When Bi2Se3 (Pnma) is measured, the volume is 28.11 Å³/atom (diffraction). We ran r2SCAN+rVV10 on orthorhombic Bi2Se3 [Pnma] and found that its average volume per atom is 28 Å^3/atom.